{"compound": "AlNi(11-20) slab", "space_group": "R-3m", "system": "6.8 Å film", "method": "r²SCAN", "work function φ [eV]": 4.37, "experimental value": "AlNi (Pm-3m): work function 4.8 eV (single crystal, (110) face)"}
{"compound": "2H-Br2La", "system": "2D slab, 2 layers", "method": "PBE+D3(BJ)", "work function φ [eV]": 4.05}
{"compound": "ordered Zr0.5Ti0.5N(11-20) slab", "space_group": "R-3m", "system": "6.2 Å film", "method": "r²SCAN", "work function φ [eV]": 2.79}
{"compound": "B6La(110) slab", "space_group": "Pm-3m", "system": "8.8 Å film", "method": "PBE", "work function φ [eV]": 4.92, "experimental value": "work function 2.5 eV (single crystal, (110) face)"}
{"compound": "TaNbC2", "space_group": "P-6m2", "system": "(11-20) surface, 7.4 Å film", "method": "PBE", "work function φ [eV]": 4.05}
{"compound": "CoNiSi4(100) slab", "space_group": "C2/m", "system": "12.3 Å film", "method": "r²SCAN", "work function φ [eV]": 5.01}
{"compound": "FeSe", "space_group": "P4/nmm", "system": "2D slab, 1 layer", "method": "LDA", "remark": "doubtful", "work function φ [eV]": 4.58, "experimental value": "FeSe (P4/nmm): work function 5.05 eV (on the (001) face, by laser photoemission, on a cleaved crystal)"}
{"compound": "AgCu2Al3", "space_group": "P2/m", "system": "(110) surface, 4.8 Å film", "method": "PBEsol", "remark": "doubtful", "work function φ [eV]": 4.50}
{"compound": "Fe3Pt", "system": "thin film exposing the (111) face, about 8 Å thick, with Au for the outermost Pt", "method": "r²SCAN", "work function φ [eV]": 5.05}
{"compound": "NiH", "space_group": "Fm-3m", "system": "(110) surface, 9.1 Å film", "method": "PBEsol", "work function φ [eV]": 4.57}
{"compound": "TaNbP2", "space_group": "Pc", "system": "(010) surface, 9.4 Å film", "method": "PBEsol", "work function φ [eV]": 3.91}
{"compound": "AgHg2InY4(11-20) slab", "space_group": "R-3m", "system": "10.3 Å film", "method": "r²SCAN", "work function φ [eV]": 3.62}
{"compound": "CoTi", "system": "thin film exposing the (110) face, about 8 Å thick", "method": "PW91", "work function φ [eV]": 3.74}
{"compound": "α′-Ag3In(111) slab", "system": "9.6 Å film", "method": "PBE", "work function φ [eV]": 4.27}
{"compound": "Ge2PdPt(010) slab", "space_group": "Pmc2_1", "system": "18.4 Å film", "method": "PBEsol", "work function φ [eV]": 4.79}
{"compound": "Fe2O3(10-11) slab", "space_group": "R-3c", "system": "5.8 Å film", "method": "r²SCAN", "remark": "doubtful", "work function φ [eV]": 5.21, "experimental value": "Fe2O3 (γ, spinel type, Fd-3m): work function 3.9 eV"}
{"compound": "BrCY", "system": "2D slab", "method": "LDA", "work function φ [eV]": 5.00}
{"compound": "rock-salt HfN(001) slab", "system": "6.7 Å film", "method": "PBEsol", "work function φ [eV]": 2.27, "experimental value": "HfN (Fm-3m): work function 3.7 eV"}
{"compound": "Mg2Zn", "system": "thin film exposing the (001) face, about 14 Å thick, with Cd for the outermost Mg", "method": "PBEsol", "work function φ [eV]": 3.98}
{"compound": "ZrSeTe", "space_group": "P-3m1", "system": "sheet, 1 layer", "method": "PBE+D2", "remark": "doubtful", "work function φ [eV]": 4.84}
{"compound": "Al3Lu(0001) slab", "space_group": "P6_3/mmc", "system": "9.2 Å film", "method": "r²SCAN", "work function φ [eV]": 4.04}
{"compound": "InSn", "space_group": "C2/m", "system": "(010) surface, 5.1 Å film", "method": "PBEsol", "work function φ [eV]": 4.13}
{"compound": "TiMoN", "space_group": "I-4m2", "system": "(100) surface, 8.4 Å film", "method": "optB88-vdW", "work function φ [eV]": 3.83}
{"compound": "ZrNbCN", "space_group": "R3m", "system": "(11-20) surface, 6.4 Å film", "method": "rev-vdW-DF2", "work function φ [eV]": 3.71}
{"compound": "Si4TiV(001) slab", "space_group": "P2/c", "system": "8.1 Å film", "method": "PBE", "work function φ [eV]": 4.14}
{"compound": "Br2N2NbSc", "system": "C on the N site (site 2 of 2) in a sheet, 25% C", "method": "HSEsol", "remark": "doubtful", "work function φ [eV]": 7.34}
{"compound": "Al4Ni3(001) slab", "space_group": "C2/m", "system": "4.5 Å film", "method": "vdW-DF-cx", "work function φ [eV]": 4.16}
{"compound": "C2NbTi(10-10) slab", "space_group": "R-3m", "system": "4.5 Å film", "method": "PBEsol", "work function φ [eV]": 4.19}
{"compound": "Cd2Zr(110) slab", "space_group": "I4/mmm", "system": "6.6 Å film", "method": "PBEsol", "work function φ [eV]": 3.98}
{"compound": "GeSb2SnTe5(010) slab", "space_group": "Cm", "system": "9.3 Å film", "method": "LDA", "work function φ [eV]": 4.79}
{"compound": "Cu2Sb-type AlGeMn(001) slab", "system": "17.5 Å film", "method": "r²SCAN", "remark": "doubtful", "work function φ [eV]": 4.60}
{"compound": "AgAu2(0001) slab", "space_group": "P-3m1", "system": "21.1 Å film", "method": "PBEsol", "work function φ [eV]": 5.10}